First-principles data

Calculations on MgHgSeTe [P3m1, trigonal] with r2SCAN yield a Voigt–Reuss–Hill shear modulus of 14.47 GPa, a Hill Young's modulus E<sub>H</sub> of 38.99 GPa, an elastic tensor component C<sub>11</sub> of 65.73 GPa, an elastic tensor component C<sub>12</sub> of 36.82 GPa and an elastic tensor component C<sub>13</sub> of 27.43 GPa. With PET-OMAD-S (machine-learned potential), we obtain for BaBC<sub>7</sub> [Amm2, orthorhombic] a Voigt–Reuss–Hill shear modulus of 82.72 GPa, a Hill Young's modulus E<sub>H</sub> of 203.7 GPa, a Poisson's ratio (Hill) of 0.231, a polycrystalline P-wave velocity of 8.441 km/s, a polycrystalline transverse sound velocity of 4.989 km/s and a Debye temperature from elastic constants of 701.8 K. Calculations on zinc blende Si<sub>0.5</sub>Ge<sub>0.5</sub> [F-43m, cubic] with MACE-MPA-0 (machine-learned potential) yield a Voigt–Reuss–Hill shear modulus of 42.90 GPa, a Hill Young's modulus E<sub>H</sub> of 108.2 GPa and a relative energy vs. the P3m1 polymorph of 7.37 meV/atom. Calculations on MgGa3 [Pm-3m] (on the lattice of LuGa3) with MACE-MPA-0 (machine-learned potential) yield a Voigt–Reuss–Hill shear modulus of 10.94 GPa, a Hill Young's modulus E<sub>H</sub> of 30.47 GPa, an elastic tensor component C<sub>11</sub> of 61.53 GPa, an elastic tensor component C<sub>12</sub> of 40.31 GPa, an elastic tensor component C<sub>44</sub> of 11.16 GPa and a Poisson's ratio (Hill) of 0.393. Calculations on BaSe [Fm-3m] (on the lattice of BaTe) with r2SCAN yield a Voigt–Reuss–Hill shear modulus of 14.52 GPa, a Hill Young's modulus E<sub>H</sub> of 33.18 GPa, an elastic tensor component C<sub>11</sub> of 30.69 GPa, an elastic tensor component C<sub>12</sub> of 7.89 GPa and an elastic tensor component C<sub>44</sub> of 17.06 GPa. Calculations on zinc blende MgS with PET-OMat-S (machine-learned potential) yield a Voigt–Reuss–Hill shear modulus of 19.60 GPa, a Hill Young's modulus E<sub>H</sub> of 52.58 GPa, an elastic tensor component C<sub>11</sub> of 70.27 GPa, an elastic tensor component C<sub>12</sub> of 47.79 GPa, an elastic tensor component C<sub>44</sub> of 28.43 GPa and a Poisson's ratio (Hill) of 0.342. Calculations on ordered InP<sub>0.5</sub>Sb<sub>0.5</sub> [P3m1, trigonal] with PET-OMAD-S (machine-learned potential) yield a Voigt–Reuss–Hill shear modulus of 20.45 GPa, a Hill Young's modulus E<sub>H</sub> of 53.98 GPa, an elastic tensor component C<sub>11</sub> of 78.14 GPa, an elastic tensor component C<sub>12</sub> of 39.45 GPa, an elastic tensor component C<sub>13</sub> of 28.85 GPa and an elastic tensor component C<sub>33</sub> of 99.52 GPa. With PBE, we obtain for HgSiNAs [P3m1, trigonal] (in the HgSiNP lattice) a Voigt–Reuss–Hill shear modulus of 26.67 GPa, a Hill Young's modulus E<sub>H</sub> of 74.15 GPa, an elastic tensor component C<sub>11</sub> of 158.2 GPa, an elastic tensor component C<sub>12</sub> of 79.43 GPa, an elastic tensor component C<sub>13</sub> of 76.03 GPa and an elastic tensor component C<sub>33</sub> of 252.5 GPa. Calculations on InGaAlAs<sub>3</sub> [Cm, monoclinic] with SevenNet-l3i5 (machine-learned potential) yield a Voigt–Reuss–Hill shear modulus of 27.53 GPa and a Hill Young's modulus E<sub>H</sub> of 71.11 GPa. Calculations on rock salt ZnS [Fm-3m, cubic] with SevenNet-l3i5 (machine-learned potential) yield a Voigt–Reuss–Hill shear modulus of 31.69 GPa, a Hill Young's modulus E<sub>H</sub> of 84.90 GPa, an elastic tensor component C<sub>11</sub> of 112.3 GPa, an elastic tensor component C<sub>12</sub> of 76.19 GPa and an elastic tensor component C<sub>44</sub> of 46.20 GPa. As measured, ZnS (F-43m) has a Young's modulus of 74.5 GPa (Cleartran grade). As measured, ZnS (phase not stated) has a shear modulus of 33 GPa (ceramic, 293 K, polycrystal average computed from measured single-crystal data). With GFN1-xTB (tight binding), we obtain for zinc blende BeTe a Voigt–Reuss–Hill shear modulus of 59.27 GPa, a Hill Young's modulus E<sub>H</sub> of 145.2 GPa and an energy difference ΔE with respect to the wurtzite phase of -5.81 meV/atom. With LDA, we obtain for In<sub>2</sub>GaAlO<sub>6</sub> [P-6m2, hexagonal] a Voigt–Reuss–Hill shear modulus of 88.18 GPa, a Hill Young's modulus E<sub>H</sub> of 231.7 GPa, an elastic tensor component C<sub>11</sub> of 310.2 GPa, an elastic tensor component C<sub>12</sub> of 166.8 GPa and an elastic tensor component C<sub>13</sub> of 147.5 GPa. With PET-OMat-S (machine-learned potential), we obtain for ordered AlP<sub>0.25</sub>As<sub>0.75</sub> [I-42m, tetragonal] a Voigt–Reuss–Hill shear modulus of 41.11 GPa, a Hill Young's modulus E<sub>H</sub> of 103.3 GPa, an elastic tensor component C<sub>11</sub> of 108.6 GPa, an elastic tensor component C<sub>12</sub> of 51.96 GPa, an elastic tensor component C<sub>13</sub> of 51.98 GPa and an elastic tensor component C<sub>33</sub> of 108.2 GPa. With PET-OMat-S (machine-learned potential), we obtain for CdO [Fm-3m, cubic] a Voigt–Reuss–Hill shear modulus of 42.26 GPa, a Hill Young's modulus E<sub>H</sub> of 113.7 GPa, an elastic tensor component C<sub>11</sub> of 174.8 GPa, an elastic tensor component C<sub>12</sub> of 96.48 GPa, an elastic tensor component C<sub>44</sub> of 44.48 GPa and a Poisson's ratio (Hill) of 0.345. With MACE-MPA-0 (machine-learned potential), we obtain for IrNiSi2 [Pmn21] a Voigt–Reuss–Hill shear modulus of 86.69 GPa, a Hill Young's modulus E<sub>H</sub> of 225.9 GPa, a Poisson's ratio (Hill) of 0.303, a polycrystalline P-wave velocity of 5.688 km/s, a polycrystalline transverse sound velocity of 3.024 km/s and a Debye temperature from elastic constants of 423.0 K. Calculations on MgBeO<sub>2</sub> [P3m1, trigonal] with PBEsol yield a Voigt–Reuss–Hill shear modulus of 53.63 GPa, a Hill Young's modulus E<sub>H</sub> of 143.9 GPa, an elastic tensor component C<sub>11</sub> of 214.1 GPa, an elastic tensor component C<sub>12</sub> of 116.3 GPa and an elastic tensor component C<sub>13</sub> of 102.5 GPa. With PBE, we obtain for In<sub>3</sub>P<sub>2</sub>As [P3m1, trigonal] a Voigt–Reuss–Hill shear modulus of 28.60 GPa, a Hill Young's modulus E<sub>H</sub> of 73.12 GPa, an elastic tensor component C<sub>11</sub> of 98.94 GPa, an elastic tensor component C<sub>12</sub> of 36.49 GPa, an elastic tensor component C<sub>13</sub> of 29.61 GPa and an elastic tensor component C<sub>33</sub> of 106.0 GPa. With MACE-MPA-0 (machine-learned potential), we obtain for BaCa<sub>2</sub>Bi<sub>2</sub> [Cmc2<sub>1</sub>, orthorhombic] a Voigt–Reuss–Hill shear modulus of 15.70 GPa and a Hill Young's modulus E<sub>H</sub> of 39.68 GPa. Calculations on BiSb [P2<sub>1</sub>/m, monoclinic] with LDA yield a Voigt–Reuss–Hill shear modulus of 23.02 GPa and a Hill Young's modulus E<sub>H</sub> of 58.51 GPa. Calculations on ordered GaSb<sub>0.8</sub>As<sub>0.2</sub> [R3m, rhombohedral] with PET-OMat-S (machine-learned potential) yield a Voigt–Reuss–Hill shear modulus of 29.54 GPa, a Hill Young's modulus E<sub>H</sub> of 73.09 GPa, an elastic tensor component C<sub>11</sub> of 90.49 GPa, an elastic tensor component C<sub>12</sub> of 27.15 GPa, an elastic tensor component C<sub>13</sub> of 20.78 GPa and an elastic tensor component C<sub>33</sub> of 98.65 GPa. With Stillinger-Weber (force field), we obtain for HgZnSe2 [P3m1] a Voigt–Reuss–Hill shear modulus of 22.50 GPa, a Hill Young's modulus E<sub>H</sub> of 59.87 GPa, an elastic tensor component C<sub>11</sub> of 100.4 GPa, an elastic tensor component C<sub>12</sub> of 47.18 GPa, an elastic tensor component C<sub>13</sub> of 38.57 GPa and an elastic tensor component C<sub>33</sub> of 84.48 GPa. With MACE-MPA-0 (machine-learned potential), we obtain for Ti<sub>3</sub>Zn [Pm-3m, cubic] (in the Ti<sub>3</sub>Au lattice) a Voigt–Reuss–Hill shear modulus of 36.92 GPa, a Hill Young's modulus E<sub>H</sub> of 97.36 GPa, an elastic tensor component C<sub>11</sub> of 111.7 GPa, an elastic tensor component C<sub>12</sub> of 78.14 GPa, an elastic tensor component C<sub>44</sub> of 62.14 GPa and a Poisson's ratio (Hill) of 0.318. With EAM (force field), we obtain for B2 NiAl [Pm-3m] a Voigt–Reuss–Hill shear modulus of 24.29 GPa, a Hill Young's modulus E<sub>H</sub> of 67.38 GPa, an elastic tensor component C<sub>11</sub> of 104.1 GPa, an elastic tensor component C<sub>12</sub> of 97.24 GPa, an elastic tensor component C<sub>44</sub> of 65.40 GPa and a Poisson's ratio (Hill) of 0.387. Experimentally, NiAl (Pm-3m) has a shear modulus of 76 GPa, a Young's modulus of 193 GPa (polycrystal, 295 K), a C11 of 204.6 GPa (single crystal), a C12 of 143.2 GPa (B2), a C44 of 112.1 GPa (single crystal) and a Poisson's ratio of 0.313 (polycrystal, 295 K). With MACE-MPA-0 (machine-learned potential), we obtain for LiAg<sub>2</sub> [P-62m, hexagonal] a Voigt–Reuss–Hill shear modulus of 22.47 GPa, a Hill Young's modulus E<sub>H</sub> of 58.70 GPa, an elastic tensor component C<sub>11</sub> of 76.15 GPa, an elastic tensor component C<sub>12</sub> of 29.01 GPa, an elastic tensor component C<sub>13</sub> of 34.84 GPa and an elastic tensor component C<sub>33</sub> of 115.9 GPa.